First-principles data

r2SCAN+U run on BaGd₂NiO₅ (Immm) finished: cell volume per atom = 14.1 Å^3/atom; vs experimental value: volume = 14.07 Å³/atom (diffraction)